DFT results

AlLiSiS4 in Pc by HSE06 → calculated E_gap 4.52 eV
Ga11Ti2V11O48 (gallium titanium vanadium oxide) in P1 by HSE06 → calculated E_gap 3.36 eV
RbNaNb2Se4 in P63/mmc by r2SCAN+rVV10 → calculated E_gap 0.82 eV
Ta3W2B (tantalum tungsten boride) in Cmcm by r2SCAN → calculated E_gap 0.00 eV
Nd2Ge2O7 in Fd-3m by HSE06 (remark: 4f levels left out) → calculated E_gap 4.32 eV
ZrSiS in P4/nmm by r2SCAN → calculated E_gap 0.00 eV [experiment: band gap 0 eV (tetragonal layered, metallic, no gap)]
TiNbRu4Ga2 in P4/mmm by PBEsol → calculated E_gap 0.00 eV
ZnCd2AsI3 in Pm by HSE06 → calculated E_gap 1.86 eV
YLa2Si6N11 in P4bm by HSE06 → calculated E_gap 4.33 eV
baddeleyite-type TiO2 in P21/c by DD-r2SCANH → calculated E_gap 3.95 eV [experiment: TiO2 (tetragonal): band gap 3.05 eV]
K2MgTiSi2 (potassium magnesium titanium silicide) in P-4m2, start: HSE06 by GW (G0W0@HSE06) → calculated E_gap 0.80 eV
PbSn2PoTe2 in I4/mmm by HSE06 → calculated E_gap 0.32 eV
Be2AlVO6 (beryllium aluminum vanadium oxide) in P-1 by GW (G0W0@r2SCAN) → calculated E_gap 3.47 eV
PbAgLiSiS4 in I-4 by HSE06+D3 → calculated E_gap 2.23 eV
AlBO3 in C2/c by GW (G0W0@r2SCAN) → calculated E_gap 8.57 eV
Lu4HfGe2O12 in Cm by HSE06 → calculated E_gap 5.89 eV
CaPbFeNbO6 in R3 by r2SCAN+U → calculated E_gap 2.45 eV
SnGe4Si2 in P-1 by HSE06 → calculated E_gap 0.88 eV
CaPbSnSe3 in P3m1 by HSE06 → calculated E_gap 1.01 eV
Zn2Ge3O8 in P4_332 by DD-r2SCANH with spin-orbit coupling → calculated E_gap 5.93 eV
Al2GaAgSb2Te2 in P-4m2 by r2SCAN+rVV10 → calculated E_gap 0.83 eV
KVO3 in C2/c by r2SCAN+rVV10 → calculated E_gap 3.55 eV [experiment: KVO3 (Pbcm): band gap 3.1 eV (powder, 295 K, diffuse reflectance)]
Ga2MgGeN4 in Pmn2_1 by HSE06 → calculated E_gap 3.64 eV
Sr-Pd-Al compound SrPd2Al2 in I4/mmm by r2SCAN → calculated E_gap 0.00 eV